Computed values

crystal & space group & system & theory & remark & result & lab value \\
\hline
HfCoAl2 & P4/mmm, #123 & substitutional Ti impurity at the Hf site, on 1 of 8 sublattice sites & PBEsol+DMFT & - & largest persistent d-electron local moment in the paramagnet 0.372 μ_B; maximum short-time (τ = 0) d-shell moment 1.655 μ_B & - \\
LuNiIn2 & Cmcm, #63 & - & r²SCAN+rVV10 & - & mean density of states in a window of roughly ±0.4 eV centred on EF 0.388 states/eV per atom & - \\
Ti3Ni4Ge2SnSi & Imm2, #44 & - & vdW-DF-cx & doubtful: it includes the strain energy of another functional's geometry & formation enthalpy -0.5 eV/atom & - \\
rock-salt cadmium oxide & - & - & TM & - & volume per atom 13 Å³ per atom & volume 12.95 Å³/atom (diffraction) \\
hexagonal lanthanum oxysulfide & - & substitutional As impurity at the S site, doped with 16.7% arsenic and biaxially strained by +3% in the (0001) plane & DFT-HSE06 & - & total magnetization of the cell 1 μ_B; largest atomic spin magnetic moment 0.351 μ_B & - \\
Rb2MnHgCl6 & R-3 & - & DFT-r2SCAN & not the ground state & largest atomic spin magnetic moment 4.518 μ_B & - \\
marcasite-type ruthenium dinitride & - & substitutional Bi impurity at the Ru site, on 1 of 8 sublattice sites & DFT-PBEsol & - & mean density of states in a window of roughly ±0.4 eV centred on EF 0.394 states/eV per atom & - \\
ordered Zr0.5Ti0.5MoC2 & C2/m, #12 & - & PET-OMat-S (machine-learned potential) & - & bulk modulus B0 272 GPa & - \\